First-principles data

compound, space group, functional, computed E_gap [eV], experimental value
OsTaLiSi, "F-43m, cubic", HSE06, 1.10, -
Hf4GeSi, "I422, tetragonal", r²SCAN+rVV10, 0.00, -
SbNbO4, "Cmc2_1, orthorhombic", HSEsol, 3.24, "SbNbO4 (Pna21): band gap = 3.1 eV (powder, diffuse reflectance)"
InCa2KCl6, "R3, rhombohedral", HSE06, 4.70, -